According to PET-OMAD-S (machine-learned potential), MgCd5Se3Te3 [P3m1] has a C44 of 10.97 GPa.

At the r2SCAN level, CsF9Ni2Rb2 [P6_3/mmc] shows a net spin moment of 0.1 μB/atom.

At the PET-OMat-S (machine-learned potential) level, Bi4CaMn2Sr [P4mm] (remark: not the ground state) shows a heat of formation of -0.2 eV atom⁻¹.

According to WC, Co2NiRuSi8 [Cm] has a calculated band gap E_g of 0.0 eV.

At the PBE level, AlIn2NP2 [P3m1] shows a C44 of 33.26 GPa.

According to GLLB-SC, ferroelectric lithium metatantalate [R3c] (remark: doubtful) has an average electron effective mass of 1.26 m_0.

At the r2SCAN level, hexagonal nickel monotelluride (+1% equibiaxial strain in (0001)) shows an atomic volume of 18 Å3/atom. Experiment gives unstrained NiTe (P63/mmc) a volume of 18.45 Å³/atom (diffraction).

According to WC, Na3NbO8 [I-42m] has an average electron effective mass of 2.27 m_0.

At the PBEsol level, CaMoO6Sr2 [Fm-3m] shows a lowest zone-center optical phonon frequency (negative if imaginary) of -187.9 cm-1, an average ε_∞ of 4.785, a long-wavelength index of refraction (isotropic average) of 2.188 and a Δn (n_e − n_o) of 0.000.

According to r2SCAN, RuCoSnAl [P4mm] (+1% biaxial strain in the (001) plane) has a near-Fermi-level density of states (DOS, window half-width ≈ 0.2 eV) of 0.280 states/eV per atom, an electron spin polarization in an energy window around E_F of 14.93 % and a maximum site-projected spin moment of 0.871 μB.

At the r2SCAN level, C2N3Nb3Zr2 [R3m] (+2% equibiaxial strain in (11-20)) shows a near-Fermi-level density of states (DOS, window half-width ≈ 0.2 eV) of 0.349 states/eV per atom, a total energy per atom referenced to zero strain of 15.44 meV per atom and an average in-plane stress (σ_xx + σ_yy)/2 (tensile > 0) of 10.62 GPa.

According to PBEsol, ScIn2B3N6 [P31m] has an average electron effective mass of 0.49 m_0.